Calculated properties

DFT (r2SCAN) gives hexagonal Ir<sub>3</sub>EuB<sub>2</sub> (space group P6/mmm) (remark: without LO-TO splitting) a highest zone-center phonon frequency of 648 cm⁻¹. DFT (r2SCAN) predicts that trigonal Cd<sub>3</sub>SeTe<sub>2</sub> (space group P-3m1) (remark: without LO-TO splitting) has a highest zone-center phonon frequency of 140 cm⁻¹. DFT (r2SCAN) gives orthorhombic Pd<sub>3</sub>Na<sub>2</sub>O<sub>4</sub> (space group Immm) (+2% uniaxial deformation along [001]) (remark: without LO-TO splitting) a highest zone-center phonon frequency of 575 cm⁻¹. DFT-PBEsol gives orthorhombic InAu<sub>4</sub>Sc (space group Cmmm) (remark: without LO-TO splitting) a highest zone-center phonon frequency of 219 cm⁻¹. DFT-PBEsol predicts that InGa2AlSb4 (space group Cm) (remark: without LO-TO splitting) has a highest zone-center phonon frequency of 308 cm⁻¹. MACE-MPA-0+D3(BJ) (machine-learned potential) gives trigonal RhBaAsO<sub>6</sub> (space group P312) (remark: without LO-TO splitting) a highest zone-center phonon frequency of 638 cm⁻¹. DFT-PBEsol predicts that orthorhombic ordered In<sub>0.8</sub>Al<sub>0.2</sub>P<sub>0.2</sub>As<sub>0.8</sub> (space group Imm2) (+1% uniaxial deformation along [100]) (remark: without LO-TO splitting) has a highest zone-center phonon frequency of 342 cm⁻¹. rVV10 gives hexagonal Sb<sub>2</sub>Te (remark: without LO-TO splitting) a highest zone-center phonon frequency of 162 cm⁻¹. Experiment gives Sb2Te (P-3m1) a highest zone-centre phonon of 162 cm⁻¹ (film, Raman at room temperature). DFT-PBEsol gives orthorhombic ordered GaP<sub>0.6</sub>Sb<sub>0.4</sub> (space group Imm2) (remark: without LO-TO splitting) a highest zone-center phonon frequency of 368 cm⁻¹. DFT (r2SCAN) predicts that orthorhombic ordered Mg<sub>0.2</sub>Hg<sub>0.4</sub>Zn<sub>0.4</sub>S (space group Imm2) (remark: without LO-TO splitting) has a highest zone-center phonon frequency of 382 cm⁻¹. MACE-MPA-0 (machine-learned potential) predicts that PtCd3 (space group C2/m) (remark: without LO-TO splitting) has a highest zone-center phonon frequency of 150 cm⁻¹. EAM (force field) gives orthorhombic Pt<sub>5</sub>Ta (space group Cmmm) (remark: without LO-TO splitting) a highest zone-center phonon frequency of 160 cm⁻¹. hybrid DFT (HSE06) gives cubic PdRu<sub>7</sub> (space group Im-3m) (at the lattice parameters of Fe<sub>7</sub>Pd) (remark: without LO-TO splitting) a highest zone-center phonon frequency of 298 cm⁻¹. hybrid DFT (HSE06) gives CrC (space group Fm-3m) (+1.6% biaxial strain in the (110) plane) (remark: without LO-TO splitting) a highest zone-center phonon frequency of 492 cm⁻¹. vdW-DF-C09 gives orthorhombic BiF<sub>3</sub> (bismuth trifluoride) (space group Cmcm) (remark: without LO-TO splitting) a highest zone-center phonon frequency of 432 cm⁻¹. CHGNet 0.3.0 (machine-learned potential) gives orthorhombic Tl<sub>3</sub>H<sub>2</sub>Cl (space group Immm) (pressure: 1.5 GPa) (remark: without LO-TO splitting) a highest zone-center phonon frequency of 869 cm⁻¹. DFT (r2SCAN) predicts that monoclinic ordered Cd<sub>0.75</sub>Hg<sub>0.25</sub>Se<sub>0.5</sub>S<sub>0.25</sub>Te<sub>0.25</sub> (space group Cm) (remark: without LO-TO splitting) has a highest zone-center phonon frequency of 250 cm⁻¹. DFT-PBEsol gives tetragonal InTaZr<sub>2</sub> (space group P4/mmm) (remark: without LO-TO splitting) a highest zone-center phonon frequency of 188 cm⁻¹. DFT-PBEsol predicts that rhombohedral ordered PbHf<sub>0.5</sub>Ti<sub>0.5</sub>O<sub>3</sub> (space group R3) (at the lattice parameters of Pb<sub>2</sub>HfZrO<sub>6</sub>) (remark: without LO-TO splitting) has a highest zone-center phonon frequency of 624 cm⁻¹. DFT-PBEsol gives trigonal Al<sub>3</sub>Ga<sub>3</sub>P<sub>2</sub>Sb<sub>4</sub> (space group P3m1) (+1.5% uniaxial deformation along [11-20]) (remark: without LO-TO splitting) a highest zone-center phonon frequency of 412 cm⁻¹. hybrid DFT (HSE06) predicts that CaBi2O6 (space group P-31m) (-1% biaxial strain in the (0001) plane) (remark: without LO-TO splitting) has a highest zone-center phonon frequency of 606 cm⁻¹. WC gives tetragonal PbLiCa (space group I4/mmm) (remark: without LO-TO splitting) a highest zone-center phonon frequency of 364 cm⁻¹. HISS gives orthorhombic PtIrNiMn (space group Pmmm) (at the lattice parameters of VNiIrPt) (remark: doubtful; without LO-TO splitting) a highest zone-center phonon frequency of 274 cm⁻¹. DFT (r2SCAN) predicts that Hg2STe (space group R3m) (remark: without LO-TO splitting) has a highest zone-center phonon frequency of 235 cm⁻¹. hybrid DFT (HSE06) predicts that ScInPbI6 (space group P312) (remark: without LO-TO splitting) has a highest zone-center phonon frequency of 197 cm⁻¹. DFT (LDA) gives cubic SnAuNi<sub>2</sub> (space group Fm-3m) (remark: without LO-TO splitting) a highest zone-center phonon frequency of 205 cm⁻¹. DFT-PBEsol gives Al5PSb4 (space group I-4) (+2.4% biaxial strain in the (001) plane) (remark: without LO-TO splitting) a highest zone-center phonon frequency of 377 cm⁻¹. SevenNet-0 (machine-learned potential) predicts that orthorhombic AuIr<sub>2</sub>Cr<sub>3</sub>Zr<sub>6</sub> (space group Cmmm) (remark: without LO-TO splitting) has a highest zone-center phonon frequency of 241 cm⁻¹. HSE12s predicts that tetragonal Al<sub>4</sub>FeNi<sub>3</sub> (space group P4/mmm) (remark: without LO-TO splitting) has a highest zone-center phonon frequency of 425 cm⁻¹. DFT-PBEsol gives trigonal Ca<sub>2</sub>SrSb<sub>2</sub> (space group P-3m1) (remark: without LO-TO splitting) a highest zone-center phonon frequency of 191 cm⁻¹. MACE-MPA-0 (machine-learned potential) gives tetragonal SnInCu<sub>2</sub>Pt<sub>2</sub> (space group I4mm) (remark: without LO-TO splitting) a highest zone-center phonon frequency of 182 cm⁻¹. DFT (r2SCAN) predicts that orthorhombic GePtS<sub>2</sub>Se<sub>2</sub> (space group Imm2) (remark: without LO-TO splitting) has a highest zone-center phonon frequency of 339 cm⁻¹.